Computed values

[revTPSS] scheelite-type CaMoO4 (I41/a): a = 5.240 Å, lattice parameter c = 11.390 Å; vs measured: a = 5.226, c = 11.43 Å (scheelite, 298 K, X-ray diffraction)
[DFT (PBE)] RbY(TeO₃)₂ (Pnma): a = 13.986 Å, lattice parameter b = 6.088 Å, lattice parameter c = 9.193 Å; vs measured: a = 13.728, b = 6.041, c = 8.632 Å (298 K, diffraction, on the paper's own axes)
[optB88-vdW] UB4 (P4/mbm): a = 7.034 Å, lattice parameter c = 3.965 Å; vs measured: a = 7.07, c = 3.97 Å (tetragonal)
[r²SCANh] TiBr4 (Pa-3): a = 11.488 Å; vs measured: a = 11.25 Å (cubic, SnI4 type)
[rev-vdW-DF2] CeCo₃B₂ (P6/mmm): a = 5.013 Å, lattice parameter c = 3.007 Å; vs measured: a = 5.057 Å (298 K)
[r²SCAN+D3] monazite SmPO₄: a = 6.332 Å, lattice parameter b = 6.875 Å, lattice parameter c = 8.027 Å, angle between the a and c axes = 126.20 °; vs measured: b = 6.89 Å (powder X-ray diffraction, on the paper's own axes)
[DFT (PBEsol)] beta-AgI (P6₃mc): a = 4.569 Å, lattice parameter c = 7.448 Å; vs measured: a = 4.58, c = 7.494 Å (wurtzite, 298 K)
[B3LYP] Sr₂Bi₂O₅ (Pnma): a = 15.156 Å, lattice parameter b = 6.206 Å, lattice parameter c = 7.757 Å; vs measured: a = 14.307 Å (powder XRD, on the paper's own axes)
[DFT (PBEsol)] MnNi (P4/mmm): a = 2.495 Å, lattice parameter c = 3.550 Å; vs measured: a = 2.61, c = 3.49 Å (diffraction)
[DFT (r2SCAN)] CuAl2-type FeGe₂: a = 5.914 Å, lattice parameter c = 4.916 Å; vs measured: a = 5.89, c = 4.936 Å (4.2 K, neutron powder diffraction)
[r²SCANh] SrO₂ (I4/mmm): a = 3.532 Å, lattice parameter c = 6.649 Å; vs measured: a = 3.567, c = 6.616 Å (tetragonal CaC2 type)
[r²SCAN+D3] URu2Si2 (I4/mmm): a = 4.146 Å, lattice parameter c = 9.499 Å; vs measured: a = 4.133, c = 9.584 Å (tetragonal ThCr2Si2-type, single crystal, 300 K, single-crystal X-ray diffraction)
[r²SCAN0] marcasite FeTe2 (Pnnm): a = 5.561 Å, lattice parameter b = 6.459 Å, lattice parameter c = 4.086 Å; vs measured: a = 5.26 Å (ε, oP6, on the paper's own axes)
[DFT (PBE)] Cu₃PS₄ (Pmn2₁): a = 7.290 Å, lattice parameter b = 6.350 Å, lattice parameter c = 6.086 Å; vs measured: a = 7.289, b = 6.334, c = 6.083 Å (single crystal, 296 K, single-crystal XRD, on the paper's own axes)
[vdW-DF2] Cs₂MgSn₃Se₈ (P2₁2₁2₁): a = 8.161 Å, lattice parameter b = 13.253 Å, lattice parameter c = 19.326 Å; vs measured: a = 7.905, b = 12.766, c = 18.474 Å (293 K, diffraction, on the paper's own axes)
[hybrid DFT (HSE06)] Ru2Si3 (Pbcn): a = 11.012 Å, lattice parameter b = 8.904 Å, lattice parameter c = 5.510 Å; vs measured: a = 10.991, b = 8.905, c = 5.495 Å (diffraction, on the paper's own axes)
[r²SCANh] Na₂Be₄(B₂O₅)(BO₃)₂ (P1): a = 8.812 Å, lattice parameter b = 12.708 Å, lattice parameter c = 15.189 Å, angle between the b and c axes = 90.00 °, angle between the a and c axes = 89.98 °, lattice angle γ = 69.63 °
[HSEsol] Ti₂GeC MAX phase: a = 3.036 Å, lattice parameter c = 12.851 Å; vs measured: a = 3.07, c = 12.93 Å (MAX phase)
[revTPSS] orthorhombic Ni₄B₃: a = 11.801 Å, lattice parameter b = 2.972 Å, lattice parameter c = 6.491 Å; vs measured: a = 11.954, b = 2.982, c = 6.568 Å (diffraction, on the paper's own axes)
[revPBE] B2 ScIr (Pm-3m): a = 3.245 Å; vs measured: a = 3.206 Å (diffraction)
[DFT (r2SCAN)] Rb2TeI6 (Fm-3m): a = 11.776 Å
[BEEF-vdW] orthorhombic LaFeO₃: a = 5.676 Å, lattice parameter b = 7.934 Å, lattice parameter c = 5.587 Å; vs measured: a = 5.563, b = 7.843, c = 5.552 Å (diffraction, on the paper's own axes)
[DFT (r2SCAN)] h-TbInO₃: a = 6.310 Å; vs measured: a = 6.319, c = 12.295 Å (hexagonal YMnO3 type)
[revPBE] SrBi₂Nb₂O₉ (Cmc2₁): a = 25.594 Å, lattice parameter b = 5.690 Å, lattice parameter c = 5.764 Å; vs measured: a = 25, b = 5.506, c = 5.506 Å (diffraction, on the paper's own axes)